BaSbO3Br (R-3) by r2SCAN -> net magnetization 0.00 μB/atom
trigonal barium cadmium niobate (Ba3CdNb2O9) (P-3m1) by r2SCAN -> net magnetization 0.00 μB/atom
trigonal Mg2LaSb2 (P-3m1) by r2SCAN -> net magnetization 0.00 μB/atom
orthorhombic CdICl (Pna21) by r2SCAN -> net magnetization 0.00 μB/atom
BiSI (P4/nmm) by r2SCAN+rVV10 -> net magnetization 0.00 μB/atom
RbAgF6 (R-3) by r2SCAN -> net magnetization 0.00 μB/atom
SrCaZnBiAs (Cmc21) by r2SCAN -> net magnetization 0.00 μB/atom
rhombohedral SnCd6Sc2C (R3m) by PBEsol -> net magnetization 0.00 μB/atom
rhombohedral Hg2SiF6 (R3m) by r2SCAN -> net magnetization 0.00 μB/atom
cubic Sn4RaCs (F-43m) by r2SCAN -> net magnetization 0.00 μB/atom
hexagonal BiPdSr (P63/mmc) by r2SCAN -> net magnetization 0.05 μB/atom
rhombohedral Bi2TeBr (R-3m) by rev-vdW-DF2 -> net magnetization 0.00 μB/atom
kolbeckite (ScPO4·2H2O) by r2SCAN -> net magnetization 0.00 μB/atom
Ca2LaP2 (P-3m1) by optB86b-vdW -> net magnetization 0.00 μB/atom
orthorhombic barium dibromide (BaBr2) (Pbca) by r2SCAN+rVV10 -> net magnetization 0.00 μB/atom
anti-La2O3-type Mg3Sb2 by r2SCAN+rVV10 -> net magnetization 0.00 μB/atom
polar orthorhombic zirconium oxide by r2SCAN -> net magnetization 0.00 μB/atom
hexagonal Cu2Sr2KBr2 (P-6m2) by r2SCAN -> net magnetization 0.00 μB/atom
GeCl2 (P-3m1) by r2SCAN+rVV10 -> net magnetization 0.00 μB/atom
orthorhombic CaGeI4 (Pmma) by optB86b-vdW -> net magnetization 0.00 μB/atom
rhombohedral VLi2SbO6 (R3) by r2SCAN+rVV10 -> net magnetization 0.00 μB/atom
quaternary Heusler CoFeMnSi by r2SCAN+rVV10 -> net magnetization 1.00 μB/atom; vs measured: saturation moment per atom 0.8825 μB (single crystal, 50 K, magnetometry)
triclinic HgMgPO4 (P-1) by r2SCAN -> net magnetization 0.00 μB/atom
monoclinic MgSi2O5 (P2/c) by r2SCAN -> net magnetization 0.00 μB/atom